DFT results

Crystal, Symmetry, System, Theory, Remark, Maximum zone-center phonon frequency (no LO-TO splitting) [cm⁻¹], expt.
HgZn3Se2Te2, Cm, -, PBEsol, without LO-TO splitting, 211, -
Y2Ni2GeSi, P-6m2, -, PET-OMat-S (machine-learned potential), without LO-TO splitting, 309, -
SnSi5, C2/m, -, r2SCAN, without LO-TO splitting, 500, -
wolframite InTaO4, -, -1% (001) biaxial strain, PET-OMat-S (machine-learned potential), without LO-TO splitting, 793, "unstrained InTaO4 (P2/c): highest zone-centre phonon 829 cm⁻¹ (powder, Raman scattering)"
Ga4PSb3, P-4m2, -, r2SCAN, without LO-TO splitting, 319, -
Nb2Co3Al, Cmmm, -, r2SCAN, without LO-TO splitting, 398, -
C4F12P2, P-1, -, rVV10, without LO-TO splitting, 1115, -
TiIrGe, P-6m2, "+1.5% [0001] uniaxial strain, lateral dimensions fixed", PET-OMat-S (machine-learned potential), without LO-TO splitting, 254, -
Ba2SrPbPt2O6, Cm, +0.8% biaxial strain in the (010) plane, SevenNet-l3i5 (machine-learned potential), without LO-TO splitting, 575, -
KSnFI2, P2_1/m, +1.5% (001) biaxial strain, r2SCAN+D3(BJ), without LO-TO splitting, 412, -
AgCuAl3, I4mm, -, MACE-MPA-0 (machine-learned potential), without LO-TO splitting, 237, -
BaCaBeSb2, Cmc21, at 2 GPa, PBEsol, without LO-TO splitting, 383, -
Ga2Al3O8, C2/m, -2% biaxial strain in the (010) plane, SevenNet-0 (machine-learned potential), without LO-TO splitting, 738, -
ZnAlBO4, I-4, at 8 GPa, r2SCAN, without LO-TO splitting, 976, -
Sc4Sb3Se, Pmm2, -, HSE06, without LO-TO splitting, 297, -
CuAg3Si2Se6, P1, at 1.5 GPa, PET-MAD-S 1.6 (machine-learned potential), without LO-TO splitting, 465, -